r2SCAN meta-GGA predicts that Pd2ZrLu in P4/nmm has a net spin moment of 0.00 μB per atom.
vdW-DF3-opt2 gives NaBiCl6 in R-3 a volumetric mass density of 3.45 g cm⁻³ and a decomposition energy (negative if stable) of 144 meV per atom.
GGA-PBE gives CsBa4Pt4Au in Cmc21 (no spin) a volumetric mass density of 8.34 g cm⁻³, a cohesive energy (E_coh) of 3.99 eV atom⁻¹ and a D(EF) of 0.38 per eV per atom.
r2SCAN meta-GGA predicts that AcCoO3 in Pm-3m (nonmagnetic calculation) has a volumetric mass density of 9.62 g cm⁻³, a cohesive energy (E_coh) of 5.86 eV atom⁻¹ and a D(EF) of 0.128 per eV per atom.
Our DFT code (PBEsol) gives SiC: 4H-SiC with 1 C, 1 O and 1 P added, in charge state −1, structure 7d7ff2 a total energy change from the initial state of 1.49 eV.
r2SCAN, against HSE06's band edges predicts that an interstitial H atom (H(i)) in Mg2SrSb2 in P-3m1 has a donor ionization energy of 0.74 eV, an acceptor level of interstitial hydrogen above the valence-band maximum of 0.77 eV and a trap depth of the deepest defect level, relative to the nearest band edge of 0.74 eV.
VASP (PBEsol with hybrid band edges) gives GaSb–AlSb alloy (10% AlSb) doped with Ge to 10^18.5 cm⁻³ and grown at 525 °C at anion share 0.2 a log₁₀ of the free-hole density nh in cm⁻³ of 18.51, a log10 of the solid solubility limit in atoms/cm³ of 20.12 and a dopant supersaturation of -0.528 eV.
r2SCAN+rVV10 predicts that Cs2PdPt2S4 in Fddd has a volume of 26.1 Å^3/atom.
r2SCAN meta-GGA gives Pd2Ti in I4/mmm a volume of 15.2 Å^3/atom.
r2SCAN meta-GGA gives Fe2La2Si2C in C2/m a volume of 18.4 Å^3/atom.
r2SCAN+rVV10 gives Ca3Ag2K2Br10 in C2/m a volumetric mass density of 3.90 g cm⁻³ and a cohesive energy (E_coh) of 3.53 eV atom⁻¹.
r2SCAN+rVV10 predicts that HgV2O6 (mercury(II) metavanadate) in C2/m has a volumetric mass density of 6.11 g cm⁻³, a decomposition energy (negative if stable) of 6 meV per atom and a cohesive energy (E_coh) of 5.17 eV atom⁻¹.
HSE06+D3 predicts that ZrNF in P-421m has a formation enthalpy of -2.69 eV atom⁻¹.
r2SCAN meta-GGA predicts that WYO4Cl in C2/m has a computed band-gap energy of 3.66 eV.
RPBE gives the (021) ZrGeSi surface in Cmcm a H adsorption energy (RPBE) of 0.02 eV, a N adsorption energy (RPBE) of -0.55 eV and a RPBE adsorption energy of H relative to that of N of 0.57 eV.
r2SCAN meta-GGA predicts that PtK2Ge in P-3m1 has a net spin moment of 0.00 μB per atom.
GGA-PBE gives the dimer-reconstructed H3CO–Si(O)(O)–O–Si–OH surface (strain: +0.5%) a strain plus steric repulsion energy of -0.08 eV per dimer.
Experimentally, NbCoO4 (C2/m) has a volume of 11.76 Å³/atom (diffraction). r2SCAN+rVV10 predicts that NbCoO4 in C2/m has a volume of 11.6 Å^3/atom.
the free ion's multiplets gives Li2Ce4N4S3 in R3m a theoretical free-ion effective moment per f ion at 300 K of 0.00 μB.
r2SCAN meta-GGA predicts that KCu3Te2 in C2/m has a formation enthalpy of -0.40 eV atom⁻¹.
In experiments on CdO (Fm-3m), the optical gap is 2.2 eV. HSE06 hybrid DFT gives rock-salt cadmium(II) oxide a computed band-gap energy of 0.93 eV.
r2SCAN meta-GGA predicts that Zn3K2S4 in P-4m2 has a volume of 21.9 Å^3/atom.
rev-vdW-DF2 gives ThTe3 (thorium tritelluride) in Cmcm a volume of 31.7 Å^3/atom.
HSE (33% exact exchange) with charged-cell correction gives aluminum-doped GeO2 with a dopant concentration of 10^15.6 cm⁻³, annealed at 1000 °C after growth at 1000 °C, an anion share of 1 and a hydrogen partial pressure of 10^0 bar (remark: hydrogen from H2 or its compound with the anion, whichever gives it the lower chemical potential) an acceptor ionization energy EA of 0.692 eV.